compound, space group, system, theory, remark, result, expt.
fcc VH2, -, -, PBE, -, theoretical VBM–CBM gap 0.00 eV, -
Cs2V2HBr5, Ama2, -, r2SCAN+U, -, net magnetization 0.00 μB/atom, -
Ni3MgH4, "Pm-3m, no. 221", -, r2SCAN, -, volume per atom 6.8 Å3/atom, -
Mn2Cs9Te4Cl5, "I4/mmm, no. 139", -, r2SCAN+rVV10, -, maximum local magnetic moment 4.33 μ_B; saturation magnetization 0.00 T; energy advantage of parallel spin alignment over the best alternative arrangement -97 meV per magnetic atom, -
SrAu4Ga4, I422, -, r2SCAN, -, ΔHf -0.43 eV atom⁻¹, -
Bi2Ni, "Pnma, no. 62", -, r2SCAN+rVV10, -, mass density 11.30 g cm⁻³; energy above the convex hull of competing phases 13 meV per atom; E_coh per atom 3.32 eV atom⁻¹; total density of states (TDOS) at EF 0.44 per eV per atom, -
MgFeF6, C2/m, -, r2SCAN+U, -, theoretical min. direct gap 0.18 eV, -
LiNaS, "P2_13, no. 198", -, r2SCANh, -, theoretical VBM–CBM gap 4.02 eV, -
FeTiScSi2, "C2/m, no. 12", -, r2SCAN, -, ΔHf -0.64 eV atom⁻¹, -
ReCa3N3, "P6_3/m, no. 176", -, r2SCAN, -, mass density 4.84 g cm⁻³; energy above the convex hull of competing phases 70 meV per atom; E_coh per atom 4.95 eV atom⁻¹; total density of states (TDOS) at EF 0.31 per eV per atom, -
N2O3, "P2_12_12_1, no. 19", -, HSE06, -, theoretical VBM–CBM gap 2.58 eV, -
FeKTe2, "C2/m, no. 12", -, r2SCAN, -, maximum local magnetic moment 3.33 μ_B; saturation magnetization 0.00 T; energy advantage of parallel spin alignment over the best alternative arrangement -360.1 meV per magnetic atom, -
NiAgF3, "R-3c, no. 167", -, r2SCAN, -, theoretical VBM–CBM gap 2.08 eV, -
VTiSb, "P6_3/mmc, no. 194", -, PBE, -, theoretical VBM–CBM gap 0.00 eV, -
RbAu3Se2, P-3m1, -, r2SCAN+rVV10, -, volume per atom 27.9 Å3/atom, volume 28.17 Å³/atom (diffraction)
BePtTa4, "P4/nbm, no. 125", -, PBE, -, net magnetization 0.00 μB/atom, -
LuAuSi, F-43m, -, r2SCAN, -, net magnetization 0.00 μB/atom, -
TaCrMn2O6, "R3, no. 146", -, PBE+U, -, maximum local magnetic moment 4.19 μ_B; saturation magnetization 0.00 T; energy advantage of parallel spin alignment over the best alternative arrangement -32 meV per magnetic atom, -
MoThCs2O6, "Fm-3m, no. 225", -, r2SCAN, -, volume per atom 16.0 Å3/atom, -
PtTl2F6, "P-3m1, no. 164", -, r2SCAN, -, volume per atom 16.3 Å3/atom, -
Zn2Co4VNb, "P4/mmm, no. 123", -, r2SCAN, -, ΔHf -0.16 eV atom⁻¹, -
Zn2CuTi6, "I4/mmm, no. 139", "partner: MgO(001), face: (0 0 1)", PBEsol, -, Wad on MgO(001) (DFT-PBEsol) 1.96 J m-2, -
Ga7Au7Pt2Gd4, "P-4m2, no. 115", -, r2SCAN, -, ΔHf -0.73 eV atom⁻¹, -
CdIn2Se4, P-42m, -, HSEsol, -, net magnetization 0.00 μB/atom, -
MnBeKF6, "C2/c, no. 15", -, a study of an altermagnet's splitting in HSE06 (with r2SCAN's k-mesh correction), from a coarse k-mesh, average altermagnetic splitting ⟨ΔE⟩ from HSE06 0.053 eV, -
SrZn2, P-62m, -, r2SCAN, -, mass density 5.04 g cm⁻³; energy above the convex hull of competing phases 109 meV per atom; E_coh per atom 1.72 eV atom⁻¹; total density of states (TDOS) at EF 0.65 per eV per atom, -
AlIn2LiCl6, "Imm2, no. 44", -, r2SCAN+rVV10, -, mass density 2.90 g cm⁻³; energy above the convex hull of competing phases 52 meV per atom; E_coh per atom 3.39 eV atom⁻¹, -
Li3Ge, "Cmmm, no. 65", -, PBE, -, mass density 2.37 g cm⁻³; E_coh per atom 2.45 eV atom⁻¹; total density of states (TDOS) at EF 0.25 per eV per atom, -
AlNaK2H5, "Cm, no. 8", -, HSE06, -, theoretical VBM–CBM gap 0.22 eV, -
PtSc2Si, "Amm2, no. 38", -, r2SCAN, -, mass density 6.99 g cm⁻³; energy above the convex hull of competing phases 12 meV per atom; E_coh per atom 5.69 eV atom⁻¹; total density of states (TDOS) at EF 0.45 per eV per atom, -
CdYCsTe3, "R3m, no. 160", compare: structure, PBE, -, volume per atom (PBE) 39.02 Å3/atom; formation energy (DFT-PBE) -1.075 eV atom⁻¹, -
Mg3Ru5RhSn3, I-4m2, -, r2SCAN, -, ΔHf -0.23 eV atom⁻¹, -